Calculated properties

Li3Zn2 [R-3m]
functional: RPBE
(ρλ)_c: 16.26 10⁻¹⁶ Ω m²

CsCl-type RhIn
functional: GGA-PBEsol
volume: 16 Å³/atom
lab value: volume 16.32 Å³/atom (diffraction)

Ga3P2Sb [P3m1]
functional: GGA-PBEsol
computed band gap Eg: 0.0 eV
lab value: Ga3P2Sb (alloy, F-43m): band gap 1.7 eV (film, spectroscopic ellipsometry)

CdHgSSe [P3m1]
functional: PET-OMAD-S (machine-learned potential)
heat of formation: -0.4 eV/atom

TaNbC2 [P-3m1]
functional: GGA-PBE
N(E) within ~0.2 eV of EF: 0.450 states/eV per atom
average electron speed at the Fermi level: 4.209 10⁵ m/s

CdZn3O4 [P-43m]
functional: PBE+D3(BJ)
incompressibility: 155 GPa

niobium arsenide [I41md]
functional: PET-OMAD-S (machine-learned potential)
elastic stiffness coefficient c44: 75.82 GPa
VRH Poisson's ratio: 0.291
longitudinal wave speed cL in a polycrystal: 5.612 km/s
transverse elastic wave velocity in the polycrystal: 3.045 km/s
θD from elastic constants: 391.9 K
lab value: Debye temperature 450 K (Weyl semimetal phase, single crystal, calorimetric, thermal relaxation calorimetry)

AlB2-type MgB2 [P6/mmm]
functional: PET-OMAD-S (machine-learned potential)
volume: 9 Å³/atom
lab value: volume 9.68 Å³/atom (diffraction)